Au3Ni4 (space group #139) by PBEsol+DMFT => largest lasting magnetic moment of any d shell in the paramagnetic regime 0.394 Bohr magnetons, largest unscreened (instantaneous) d-shell local moment 1.026 Bohr magnetons, quasi-particle mass in units of the bare band mass 2.607
ordered PbMo0.5W0.5O4 (space group #82), fixed Ba2MoWO8 cell by DFT-HSE06 => avg. NN distance rNN 1.946 Å, average nearest-neighbor distance at the 8-coordinate Pb site 2.773 Å
AlIn3Mn6Sn2Zr (space group #187), without spin polarization by DFT-PBEsol => theoretical electronic band gap 0.0 eV
ReS3SeW, two-dimensional (2D) nanosheet, uniaxial strain of -1% parallel to the shortest primitive vector by DFT-r2SCAN => cell length a 3.151 Å, unit-cell parameter b 5.639 Å, avg. NN distance rNN 2.409 Å, z_max − z_min of the atomic positions 3.276 Å, distance from rhenium to the closest atom in its first coordination shell 2.370 Å, longest Re bond length in the first coordination shell 2.536 Å
Al4LuNb2 (space group #139) by PBEsol+U => average DOS within approximately ±0.2 eV of the Fermi level 0.490 states/eV per atom
Ba3OP2Zn (space group #123) by DFT-HSE06 => V/N 31 Å³ per atom
β-quartz silicon dioxide, -2.4% uniaxial deformation along [0001] by DFT-r2SCAN => V/N 14 Å³ per atom [observed: unstrained SiO2 (P6222): volume = 13.23 Å³/atom (diffraction)]
AsBiCo2S2 (space group #4) by mBJ => hole conductivity effective mass (directional harmonic mean) 0.425 m0
AsGeNiZr (space group #129) by DFT-PBEsol => net magnetic moment μ 0.0 μB/atom
double perovskite Ba2CdO6W (space group #225) by DFT-HSE06 => theoretical Eg (direct) 4.339 eV
InGa5BP7 (space group R3m) by DFT-PBEsol => heat of formation -0.2 eV per atom
Ag2CdSe2SiTe2 (space group #42), under biaxial strain of +1% in the (001) plane by DFT-HSE06 => cell length a 8.564 Å, unit-cell parameter b 8.835 Å, unit-cell edge length c 12.23 Å, theoretical density 5.523 g cm⁻³, avg. NN distance rNN 2.507 Å, distance from selenium to the closest atom in its first coordination shell 2.302 Å
ordered Cs0.5Na0.5BiTi2O6 (space group #38) by DFT-HSE06 => theoretical electronic band gap 4.2 eV
Cl8SnSr2 (space group #12) by DD-r2SCANH => theoretical Eg (direct) 4.858 eV, median photon energy of the optical transitions 11.92 eV
ordered Sn0.5Ge0.5 (space group #38) by DFT-PBEsol => V/N 23 Å³ per atom
BeCaP2Se3Te3 (space group #1) by r2SCAN+D3(BJ) => theoretical Eg (direct) 1.204 eV
alpha-quartz germania (space group #152), uniaxial ε_[0001] = -3%, ε⊥ = 0 by MGGAC => theoretical Eg (direct) 4.864 eV [observed: unstrained GeO2 (hexagonal, quartz type, P3121): band gap = 6.6 eV]
AgCu5P (space group #123) by DFT-PBEsol => V/N 13 Å³ per atom
NbV4Co5 (space group P4/mmm), on the lattice of NbV4Rh5 by DFT-r2SCAN => avg. NN distance rNN 2.613 Å, average nearest-neighbor distance at the 12-coordinate Co site 2.701 Å
Ca2FeRh3 (space group R-3m) by SevenNet-0 (machine-learned potential) (remark: not the ground state) => Voigt–Reuss–Hill shear modulus 27.30 GPa, aggregate Young's modulus Y (VRH) 74.50 GPa, single-crystal elastic constant C11 138.1 GPa, single-crystal elastic constant C12 75.50 GPa, single-crystal elastic constant C13 62.32 GPa, single-crystal elastic constant C33 148.6 GPa
Al5Co4Cu (space group #123) by PBEsol+DMFT => largest lasting magnetic moment of any d shell in the paramagnetic regime 0.163 Bohr magnetons, largest unscreened (instantaneous) d-shell local moment 1.317 Bohr magnetons, quasi-particle mass in units of the bare band mass 1.351
AlNV2 (space group #194) by PET-OMat-S (machine-learned potential) => bulk elastic modulus 163 GPa
GaSnTi4 (space group #187), +1% (0001) biaxial strain, out-of-plane dimension fixed by DFT-r2SCAN => average DOS within approximately ±0.2 eV of the Fermi level 0.938 states/eV per atom, E(ε) − E(0) 3.050 meV per atom, average in-plane stress (tensile positive) 3.184 GPa
Ag4Al5Ni (space group #156), under biaxial strain of -2% in the (0001) plane by EAM (force field) (remark: doubtful: it relaxed to a cell whose proportions differ from the given one's by over 8%) => E(ε) − E(0) 8.534 meV per atom, average in-plane stress (tensile positive) -4.382 GPa